DFT results

- tetragonal indium scandium aluminum nitride (InSc2AlN4) in No. 119: MACE-MPA-0 (machine-learned potential) cell volume per atom 11.2 Å³ per atom
- PbTiCSn in P3m1: DFT-PBE cell volume per atom 21.5 Å³ per atom
- wurtzite cadmium sulfide in No. 186: DFT-PBEsol cell volume per atom 24.8 Å³ per atom [experimental value: volume 25.12 Å³/atom (diffraction)]
- La2NiSnO6 in Fm-3m, at 10 GPa: PET-OMat-S (machine-learned potential) cell volume per atom 12.3 Å³ per atom
- orthorhombic FeGe2 (iron digermanide) in No. 69, +2% biaxial strain in the (110) plane: DFT-PBEsol cell volume per atom 14.2 Å³ per atom
- Heusler TiCo2Mn: rSCAN (remark: doubtful) cell volume per atom 12.5 Å³ per atom
- MgZn2O3 in P63mc, +3% biaxial strain in the (10-10) plane: DFT-PBE cell volume per atom 12.7 Å³ per atom
- hexagonal beryllium erbium chromium sulfide (BeEr3CrS7) in No. 173: DFT-PBE cell volume per atom 19.5 Å³ per atom
- tetragonal SMoO6 in No. 90: DFT-PBEsol cell volume per atom 13.6 Å³ per atom [experimental value: SMoO6 (C2/c): volume 14.08 Å³/atom (153 K, diffraction)]
- B6P in R-3m, at 1.5 GPa: DFT (r2SCAN) cell volume per atom 8.7 Å³ per atom
- tetragonal lithium tantalum niobium oxide (Li2TaNbO6) in No. 83: MS2 cell volume per atom 11.3 Å³ per atom
- t-zirconia, -1% uniaxial strain along [110]: DFT-PBEsol cell volume per atom 11.0 Å³ per atom [experimental value: unstrained ZrO2 (P42/nmc): volume 11.16 Å³/atom (diffraction)]